First-principles data

PET-MAD-S 1.6 (machine-learned potential) predicts that PtMgLiP (space group F4̄3m) has an average volume per atom of 14.2 Å3/atom. vdW-DF-cx predicts that K2Na2OSe (space group P4mm) has a computed lowest direct band-gap energy E_dir of 1.911 eV. rev-vdW-DF2 predicts that GaMo₆Si (space group Pm3̄) has an electronic DOS in a window of about ±0.2 eV centered on the Fermi energy of 0.511 states/eV per atom. DFT (LDA) predicts that TlCaO₆Cl (space group P312) has a conduction-band effective mass of 0.42 m_0. SevenNet-0 (machine-learned potential) predicts that Rh₃BaB₂ (space group P6/mmm) (+2% (0001) biaxial strain, out-of-plane dimension fixed) has an elastic strain energy of 10.84 meV/atom and an average in-plane stress (tensile positive) of 5.663 GPa. DFT-r2SCAN gives Co₂ZrP₂ (space group P3̄m1) (ε_[112̄0] = +3%, uniaxial) an average volume per atom of 14.1 Å3/atom. DFT-r2SCAN gives WPbF₆ (space group R3̄) an average volume per atom of 16.7 Å3/atom. DFT-r2SCAN gives CmPt2 (space group Fd-3m) a frequency of the lowest Γ-point optical mode (negative values denote imaginary frequencies) of 42.06 cm^-1. DFT-r2SCAN predicts that GaCu₂Au₄ (space group I4/mmm) has a unit-cell edge length a of 5.847 angstrom, a length of lattice vector c of 6.750 angstrom, a mass density of 14.17 g/cm3 and a mean nearest-neighbor separation of 2.668 angstrom. DFT-PBEsol gives Cu₂PtMg (space group P4/mmm) a (ρλ)_avg over directions of 13.68 10⁻¹⁶ Ω m², a ρλ perpendicular to the c-axis of 11.89 10⁻¹⁶ Ω m², a ρλ product along [001] of 19.55 10⁻¹⁶ Ω m², a ν (Hill average) of 0.301, a longitudinal sound velocity vl (polycrystalline) of 4.741 km s⁻¹ and a S-wave velocity of the polycrystalline material of 2.528 km s⁻¹. PET-MAD-S 1.6 (machine-learned potential) predicts that Cu₂Sn₂AsBiSb₂ (space group C2) (remark: without LO-TO splitting) has a top zone-centre optical mode of 252 cm^-1. DFT-r2SCAN gives CoTa₂ (space group I4/mcm) (biaxial ε∥ = -2%, (110) plane) a frequency of the lowest Γ-point optical mode (negative values denote imaginary frequencies) of 89.68 cm^-1. SevenNet-0 (machine-learned potential) predicts that Ni2AuAl (space group P4/mmm) has an average volume per atom of 13.1 Å3/atom. evGW@r2SCAN predicts that CsRbAgSb (space group Ama2) (+1.5% biaxial strain in the (001) plane) has a computed lowest direct band-gap energy E_dir of 2.301 eV. DFT-r2SCAN gives PbSnGe₃Si₃ (space group Pm) a frequency of the lowest Γ-point optical mode (negative values denote imaginary frequencies) of 42.78 cm^-1. DFT-HSE06 gives Ruddlesden-Popper Sr2TiO4 (space group I4/mmm) (+4.5% shear strain between [100] and [001]) a computed band gap of 3.50 eV. Measurements on unstrained Sr2TiO4 (I4/mmm) find a band gap of 3.52 eV (powder, 295 K, diffuse reflectance). vdW-DF2 predicts that ordered Cd₀.₇₅Zn₀.₂₅Se₀.₅Te₀.₅ (space group P3m1) has a formation energy of -0.54 eV per atom. DFT-r2SCAN predicts that NiMnYGe₂ (space group F222) (remark: doubtful) has an average volume per atom of 16.9 Å3/atom. DFT-PBEsol predicts that SrBa₃AsSbBr₂ (space group Pm) has a formation energy of -1.60 eV per atom. DFT-r2SCAN gives SrSbBiO6 (space group P312) (-1.5% uniaxial strain along [11-20]) an average transverse strain of 0.572 %. DFT-PBEsol gives Al₂SrS₂Se₂ (space group Cccm) a frequency of the lowest Γ-point optical mode (negative values denote imaginary frequencies) of 50.68 cm^-1, an average high-frequency dielectric constant of 5.262, an average lattice thermal conductivity at 300 K of 2.361 W/m·K, an isotopically pure lattice thermal conductivity κ_pure at 300 K, averaged over x, y and z of 2.385 W/m·K and a long-wavelength refractive index n∞ averaged over polarisation directions of 2.294. PET-OMAD-S (machine-learned potential) gives ordered TiPtSn₀.₇₅Si₀.₂₅ (space group Amm2) a formation energy of -0.88 eV per atom. GFN1-xTB (tight binding) predicts that AlB₃N₄ (space group P4̄3m) (-1.5% [110] uniaxial strain, lateral dimensions fixed) has an elastic strain energy of 2.842 meV/atom and a uniaxial stress σ (positive in tension) of -8.533 GPa. HSE06+D3 predicts that ordered InTe₀.₅Se₀.₅ (space group Cm) (ε_[010] = +3%, uniaxial) has an average volume per atom of 31.3 Å3/atom.